1. CaMg2Bi2 (space group P-3m1): B3LYP lattice parameter along the a axis 4.788 angstrom, lattice constant c 7.827 angstrom; vs experimental value: a = 4.733, c = 7.678 Å (CaAl2Si2 type, trigonal, 300 K, neutron powder diffraction)
2. matlockite-type BaClF (space group P4/nmm): revPBE volume 25 Å^3/atom; vs experimental value: volume 23.25 Å³/atom (diffraction)
3. B1 common salt: MS2 modulus of elasticity in shear (isotropic) 17.9 GPa, effective isotropic Young modulus Y 44.4 GPa, orientation-averaged Poisson's ratio 0.244, c11 60.9 GPa, c12 12.9 GPa, c13 12.9 GPa; vs experimental value: shear modulus 14.69 GPa (rock salt, 295 K, Hill average of measured single-crystal constants, ultrasonic pulse), Young's modulus 40 GPa (polycrystal, hot forged), Poisson's ratio 0.255 (rock salt, 295 K, Hill average of measured single-crystal constants, ultrasonic pulse), C11 49.47 GPa (cubic, single crystal, 298 K), C12 12.4 GPa (cubic, single crystal)
4. alpha-potassium ytterbium double tungstate: LAK calculated direct gap Eg^dir 1.23 eV